Within HSE06@PBE, antifluorite Na2S (space group Fm-3m) is found to have a calculated band gap of 3.48 eV. Within PET-MAD-S 1.6 (machine-learned potential), double perovskite Ba₂MgWO₆ (space group Fm-3m, No. 225) is found to have a volume of 13.3 Å³/atom. In experiments on it, the volume is 13.35 Å³/atom (diffraction). HfNiGe (space group F-43m) (-1.2% biaxial strain in the (001) plane) was studied in GGA-PBEsol, where its density equals 10.80 g/cm³, its mean distance to the nearest neighbour equals 2.492 Å, its shortest distance from Ni to its first shell of neighbours equals 2.492 Å, its longest distance from Ni to its first shell of neighbours equals 2.492 Å and its strain normal to the (001) plane equals 0.922 %. tetragonal Ti₂WAl₅ (space group P4/mmm, No. 123) was studied in r²SCAN, where its volume equals 15.5 Å³/atom. Within GGA-PBE, hexagonal YB₂ (space group P6/mmm, No. 191) (lattice parameters set to ScB₂ values) is found to have a density of states within about 0.2 eV of the Fermi level of 0.394 states/eV per atom and a mean Fermi velocity of 5.266 10⁵ m/s. CaF2 (space group Fm-3m) was studied in GGA-PBEsol, where its density equals 3.245 g/cm³, its mean distance to the nearest neighbour equals 2.350 Å, its lattice constant a equals 5.426 Å and its mean distance from the Ca site to its 8 nearest neighbours equals 2.350 Å. Experiment gives CaF2 (Fm-3m) a density of 3.2 g/cm³ (fluorite, specific gravity) and a = 5.463 Å. tetragonal ordered Al₀.₅Sc₀.₂₅In₀.₂₅N (space group P4mm, No. 99) was studied in GGA-PBEsol, where its bulk modulus equals 207 GPa. Mo (at 15 gigapascals) was studied in r²SCAN, where its density of states within about 0.2 eV of the Fermi level equals 0.556 states/eV per atom, its mean Fermi velocity equals 8.657 10⁵ m/s, its Drude plasma energy (mean over directions) equals 9.223 eV and its resistivity times mean free path, ρλ (mean over directions) equals 5.805 10⁻¹⁶ Ω m². Measurements on Mo (Im-3m) find a product of resistivity and mean free path of 7.7 10⁻¹⁶ Ω m² (film, 295 K, by Fuchs' model, Fuchs-Sondheimer fit of resistivity against thickness). Measurements on Mo (Im-3m) at ambient pressure find a plasma energy of 7.5 eV. cubic Cs₂RbBiCl₆ (space group Fm-3m, No. 225) was studied in r²SCAN, where its calculated smallest direct gap equals 4.447 eV. Within GGA-PBEsol, cubic WRu₂Al (space group Fm-3m, No. 225) is found to have a volume of 14.0 Å³/atom. Within r²SCAN, tetragonal TiMo₂ (space group I4/mmm, No. 139) (lattice parameters set to WMo₂ values) is found to have a resistivity times mean free path, ρλ (in the basal plane) of 6.196 10⁻¹⁶ Ω m² and a resistivity times mean free path, ρλ (along c) of 13.81 10⁻¹⁶ Ω m². Within GGA-PBEsol, tetragonal ordered Hf₀.₅Zr₀.₅C (space group P4/mmm, No. 123) (lattice parameters set to HfTaC₂ values) is found to have a resistivity times mean free path, ρλ (along c) of 28.85 10⁻¹⁶ Ω m².